Calculated properties

## HfZrN2 (space group Pmma), -1.2% biaxial strain in the (010) plane
r2SCAN results
mean atomic volume: 11.6 Å³/atom

## CuAu-ordered copper indium ditelluride (space group No. 115), at a pressure of 2 GPa
LDA results
mean atomic volume: 28.3 Å³/atom
experimental value: CuInTe2 (I-42d) at ambient pressure: volume 29.33 Å³/atom (diffraction)

## layered perovskite SRO214
SevenNet-0 (machine-learned potential) results
mean atomic volume: 14.1 Å³/atom
experimental value: volume 13.63 Å³/atom (295 K, diffraction)

## Mn3Cu3SbP2 (space group P-6)
PBE results
remark: not the ground state
mean atomic volume: 14.0 Å³/atom

## GeSi5 (space group No. 12), -1% uniaxial deformation along [010]
GFN1-xTB (tight binding) results
mean atomic volume: 22.3 Å³/atom

## Co3NiSi8 (space group Cmmm), +2% uniaxial strain along [100]
PET-OMat-S (machine-learned potential) results
mean atomic volume: 13.0 Å³/atom

## YIn2N3 (space group No. 71), ε_biax = +1.6% in the (001) plane
PET-OMat-S (machine-learned potential) results
mean atomic volume: 13.9 Å³/atom

## Au2Ni3Sn2 (space group No. 12)
PET-OMat-S (machine-learned potential) results
mean atomic volume: 17.4 Å³/atom

## B2 nickel monoaluminide
EAM (force field) results
mean atomic volume: 11.4 Å³/atom
experimental value: volume 11.96 Å³/atom (diffraction)

## LaIr3Si2 (space group No. 191)
PBEsol results
mean atomic volume: 16.5 Å³/atom

## Ge2SSe (space group No. 6), ε_biax = +3% in the (001) plane
rVV10 results
mean atomic volume: 24.7 Å³/atom

## Sr2TiNbO6 (space group I4/m), -2% uniaxial strain along [100]
r2SCAN results
mean atomic volume: 12.4 Å³/atom

## FeCoNi2 (space group No. 166), ε_biax = -0.5% in the (0001) plane
PBEsol results
mean atomic volume: 10.5 Å³/atom

## naumannite (disilver selenide), ε_biax = -0.75% in the (001) plane
LDA results
remark: doubtful: it relaxed to a cell whose proportions differ from the given one's by over 8%
mean atomic volume: 18.7 Å³/atom
experimental value: unstrained Ag2Se (P212121): volume 19.86 Å³/atom (290 K, diffraction)

## PtAgCuAl (space group Pmmm), +1% uniaxial strain along [010]
PBEsol results
mean atomic volume: 14.2 Å³/atom

## PtS2 (space group P-3m1), +1% biaxial strain in the (0001) plane
GFN1-xTB (tight binding) results
mean atomic volume: 16.3 Å³/atom
experimental value: unstrained PtS2 (P-3m1): volume 18.26 Å³/atom (diffraction)